Simulation summary

According to DFT (PBEsol), argutite (germanium dioxide) (+1% biaxial strain parallel to (001)) has a mean atomic volume of 10 A^3/atom. When unstrained GeO2 (P42/mnm) is measured, the volume is 9.26 Å³/atom (diffraction). At the r2SCAN+D3(BJ) level, RuO4 (ruthenium tetroxide) in #15 (-0.8% strain applied along the [001] axis) shows a calculated minimum direct energy gap of 2.640 eV. According to SevenNet-l3i5 (machine-learned potential), LuY in #166 has a θD from elastic constants of 155.4 K. At the DFT (PBEsol) level, ZrTaWSi6 in #3 shows a mean density of states in a window of roughly ±0.2 eV centred on EF of 0.306 states/eV per atom. According to DFT (PBEsol), GeCSi6 in #8 (-3.6% (100) biaxial strain, out-of-plane dimension fixed) has a mean density of states in a window of roughly ±0.2 eV centred on EF of 0.144 states/eV per atom, an energy relative to the unstrained structure of 36.89 meV atom⁻¹ and a direction-averaged in-plane stress σip (positive for tension) of -9.505 GPa. At the DFT (PBE) level, delta′-Ti2N in I41/amd (-3% biaxial strain in the (001) plane) shows an out-of-plane strain ε⊥ for the (001) orientation of 1.751 %. At the PET-OMat-S (machine-learned potential) level, HgMnSSe in Cm (remark: doubtful) shows a bulk modulus B0 of 48 GPa. At the DFT (PBEsol) level, InGa4AlN6 in #156 shows a mean atomic volume of 12 A^3/atom. At the LDA+SOC level, GaBNAs in P3m1 shows a calculated band gap of 0.0 eV. At the PET-MAD-S 1.6 (machine-learned potential) level, RbYCdN2 in #6 shows an energy relative to the P-4m2 ordering of 46.35 meV atom⁻¹. According to DFT-LDA, HgSCl in P21/m (remark: doubtful: it includes the strain energy of another functional's geometry) has a formation energy per atom of -0.4 eV/atom. At the rigid-ion Morse (force field) level, ordered Ge0.25Si0.75O2 in #71 (-1.5% biaxial strain parallel to (010)) shows a lowest zone-center optical phonon frequency (negative if imaginary) of 226.2 cm⁻¹. According to DFT (PBE), Zr2FeSe2S2 in #8 has a mean atomic volume of 21 A^3/atom. According to DFT (PBEsol), GaAl2PAs2 in #156 (+1% biaxial strain parallel to (0001)) has a calculated minimum direct energy gap of 1.258 eV. At the PBE+D3(BJ) level, CdSSe4 in Pmn21 shows a mean atomic volume of 31 A^3/atom. According to DFT (PBEsol), WMoRu6 in P-6m2 has a unit-cell parameter a of 5.440 angstrom, a lattice parameter c of 4.317 angstrom, a mass per unit volume of 13.30 g cm⁻³ and an average distance from each atom to its closest neighbor of 2.669 angstrom. At the DFT-LDA level, rock-salt zirconium nitride (remark: without LO-TO splitting) shows a top zone-centre optical mode of 510 cm⁻¹. According to r2SCAN meta-GGA, an isolated sheet of MoSSe (remark: doubtful) has an EA of 3.7 eV. At the PBE+D3(BJ) level, BrF3 (bromine trifluoride) in #36 (+1% (001) biaxial strain, out-of-plane dimension fixed) shows a directional harmonic mean hole mass ⟨1/mh*⟩⁻¹ of 2.171 m_0. According to LAK, Ti3C2Ge MAX phase (remark: doubtful: it includes the strain energy of another functional's geometry) has a formation energy per atom of -0.9 eV/atom. At the GFN1-xTB (tight binding) level, WMoS2Se2 in #187 (-1.5% biaxial strain parallel to (0001)) (remark: doubtful: it relaxed to a cell whose proportions differ from the given one's by over 8%) shows a calculated band gap of 0.7 eV. In experiments on WMoS2Se2 (alloy, P63/mmc), the optical gap is 1.74 eV (nanostructure, UV-Vis absorbance). According to r2SCAN meta-GGA, HfTi2IrSi4 in #6 (+2.4% (001) biaxial strain, out-of-plane dimension fixed) has a mean density of states in a window of roughly ±0.2 eV centred on EF of 0.475 states/eV per atom and a direction-averaged in-plane stress σip (positive for tension) of 8.521 GPa. According to r2SCAN meta-GGA, Ni4TiSiO8 in #216 has a calculated lowest unoccupied minus highest occupied band energy on the Brillouin-zone sampling grid (can exceed the band gap, 0 if smaller than 0.1 eV) of 2.28 eV. According to PBEsol+D3(BJ), α-AuO2F6 (+1.5% biaxial strain parallel to (001)) has a calculated band gap of 0.0 eV.